Simulation summary

V$_{2}$Pt$_{3}$ (space group I4/mmm, tetragonal) by SCAN => density of states within about 0.2 eV of the Fermi level 0.614 states/eV per atom
C$_{46}$H$_{26}$Br$_{6}$N$_{8}$O$_{12}$ (space group P$\bar{1}$, triclinic), P = 2 GPa by rVV10 => longest distance from N to its first shell of neighbours 1.354 Å, change in volume -9.675 %
Fe$_{3}$Co$_{4}$Sn$_{2}$ (space group P$\bar{3}$m1, trigonal) by PET-OMat-S (machine-learned potential) => formation energy 0.01 eV/atom
Ti$_{3}$TaNb$_{2}$GeSi$_{2}$ (space group Imm2, orthorhombic) by r2SCAN meta-GGA => density of states within about 0.4 eV of the Fermi level 0.738 states/eV per atom, energy relative to the Amm2 order -0.097 meV/atom
AgAlTe2 (space group I-42d) by HSE06 hybrid DFT => mean electron effective mass 0.14 m_e
Zr$_{2}$TiCo$_{3}$Cu$_{6}$ (space group Fmmm, orthorhombic), -0.8% isotropic strain within the (001) plane by r2SCAN meta-GGA => longest distance from Ti to its first shell of neighbours 2.683 Å, strain normal to the (001) plane 1.109 %
BaYMn4P4 (space group P4/mmm), at 3 GPa by r2SCAN meta-GGA (remark: doubtful) => volume 16.2 Å³/atom
Al$_{6}$Se$_{5}$S (space group P3m1, trigonal), P = 0.5 GPa by HSE06+D3 => volume 24.1 Å³/atom
CaNb$_{2}$In$_{4}$ (space group I4/mmm, tetragonal) by r2SCAN meta-GGA => calculated band gap 0.00 eV
ScMnSi (space group P4/nmm) by HSE06 hybrid DFT (remark: doubtful: it includes the strain energy of another functional's geometry) => formation energy -0.42 eV/atom
MoCr2InB4 (space group Pmmm) by GGA-PBEsol => elastic Debye temperature 587.5 K
Li$_{4}$CdN$_{2}$ (space group C2/m, monoclinic) by MACE-MPA-0 (machine-learned potential) => lowest optical phonon at the zone centre (negative if imaginary) 126.3 cm⁻¹
ordered In$_{0.6}$Sc$_{0.4}$N (space group C2/m, monoclinic), ε_[001] = +2%, uniaxial by r2SCAN meta-GGA => hole mass (harmonic mean over directions) 0.469 m_e, energy relative to the unstrained cell 5.033 meV/atom, uniaxial stress, positive in tension 6.897 GPa
fcc Ru by DFT-LDA => volume 13.2 Å³/atom; vs expt.: Ru (P63/mmc): volume 13.57 Å³/atom (diffraction)
Sr4CuAg3Zn2 (space group Cm) by HSE06 hybrid DFT => calculated band gap 0.00 eV
Al2TeS (space group P4/mmm) by SCAN => density of states within about 0.2 eV of the Fermi level 0.327 states/eV per atom, mean Fermi velocity 8.691 10⁵ m/s
Sb4S2TeSeCl4 (space group Cm) by rev-vdW-DF2 (remark: doubtful: it relaxed to a cell whose proportions differ from the given one's by over 8%) => mean electron effective mass 0.63 m_e
ZnAlSbSe (space group R3m, rhombohedral) by GGA-PBEsol => elastic constant C44 24.87 GPa, Poisson's ratio (Hill average) 0.285, longitudinal speed of sound in a polycrystal 4.411 km/s, transverse speed of sound in a polycrystal 2.419 km/s, elastic Debye temperature 271.5 K
PbLaAlS$_{4}$ (space group P2$_{1}$/m, monoclinic) by MS2 => calculated band gap 2.36 eV
ZrMo$_{2}$SnS$_{8}$ (space group P2/m, monoclinic), P = 4 GPa by r2SCAN meta-GGA => density of states within about 0.4 eV of the Fermi level 0.297 states/eV per atom
TaNiB (space group Cmcm, orthorhombic), P = 8 GPa by r2SCAN meta-GGA => lattice constant a 3.233 Å, lattice constant b 13.10 Å, lattice constant c 3.026 Å, density 12.98 g/cm³, mean distance to the nearest neighbour 2.119 Å
Ti$_{6}$Al$_{2}$C (space group Fm$\bar{3}$m, cubic) by r2SCAN meta-GGA => net magnetic moment 0.25 μB/atom
Ag3Al5 (space group Pmmm) by r2SCAN meta-GGA => density of states within about 0.2 eV of the Fermi level 0.310 states/eV per atom
IrPd$_{7}$ (space group Fm$\bar{3}$m, cubic) by vdW-DF2 => Poisson's ratio (Hill average) 0.377, longitudinal speed of sound in a polycrystal 3.876 km/s, transverse speed of sound in a polycrystal 1.720 km/s, elastic Debye temperature 225.8 K